r2SCAN gives Ir11Gd2B7 (Pm, #6) a largest local moment of 7.12 μ_B, a spontaneous magnetization of 0.65 T, an abs((N_↑ − N_↓)/(N_↑ + N_↓)) at EF of 9 % and an energy by which FM order is favored over the best competing order of 0.0 meV per magnetic atom. PBE predicts that MnCa2P2 (Ibam, #72) has a largest local moment of 3.13 μ_B, a spontaneous magnetization of 0.00 T and an energy by which FM order is favored over the best competing order of -435 meV per magnetic atom. r2SCAN predicts that CrLiTe2 (Fd-3m, #227) has a largest local moment of 3.23 μ_B, a spontaneous magnetization of 0.37 T and an energy by which FM order is favored over the best competing order of 18 meV per magnetic atom. Measurements on CrLiTe2 (P-3m1) find an ordered moment of 2.36 μB (for Cr, 4 K, neutron powder diffraction). r2SCAN+rVV10 gives FeMgCsP2 (P21/c, #14) a largest local moment of 3.17 μ_B, a spontaneous magnetization of 0.00 T and an energy by which FM order is favored over the best competing order of -466 meV per magnetic atom. r2SCAN predicts that BaLa2Hg6 (P6/mmm) has a largest local moment of 0.10 μ_B, a spontaneous magnetization of 0.02 T, an abs((N_↑ − N_↓)/(N_↑ + N_↓)) at EF of 20 % and an energy by which FM order is favored over the best competing order of 1.6 meV per magnetic atom. r2SCAN predicts that InCu4Gd (F-43m, #216) has a largest local moment of 7.06 μ_B, a spontaneous magnetization of 0.00 T, an abs((N_↑ − N_↓)/(N_↑ + N_↓)) at EF of 0.0 % and an energy by which FM order is favored over the best competing order of -6 meV per magnetic atom. In experiments on it, the ordered moment is 6.9 μB (for Gd, 2 K, hot-neutron powder diffraction). r2SCAN predicts that RuNiSr2O6 (I4/m, #87) (remark: the magnetic order is undecided) has a largest local moment of 1.55 μ_B, a spontaneous magnetization of 0.39 T, an abs((N_↑ − N_↓)/(N_↑ + N_↓)) at EF of 100 % and an energy by which FM order is favored over the best competing order of 7.9 meV per magnetic atom. r2SCAN+rVV10 gives MnPb2O4 (Fmm2, #42) a largest local moment of 2.39 μ_B, a spontaneous magnetization of 0.00 T and an energy by which FM order is favored over the best competing order of -49 meV per magnetic atom. r2SCAN+rVV10 predicts that UMnO4 (Imma, #74) has a largest local moment of 3.90 μ_B, a spontaneous magnetization of 0.78 T, an abs((N_↑ − N_↓)/(N_↑ + N_↓)) at EF of 100 % and an energy by which FM order is favored over the best competing order of 10 meV per magnetic atom. r2SCAN predicts that Mg2MnCu3 (R-3m) has a largest local moment of 3.90 μ_B, a spontaneous magnetization of 0.00 T, an abs((N_↑ − N_↓)/(N_↑ + N_↓)) at EF of 0.0 % and an energy by which FM order is favored over the best competing order of -68 meV per magnetic atom. r2SCAN+U predicts that Cr2BaO4 (P21/m, #11) has a largest local moment of 2.42 μ_B, a spontaneous magnetization of 0.00 T and an energy by which FM order is favored over the best competing order of -21 meV per magnetic atom. r2SCAN gives kagome metal V3KSb5 a largest local moment of 1.23 μ_B and an abs((N_↑ − N_↓)/(N_↑ + N_↓)) at EF of 33 %.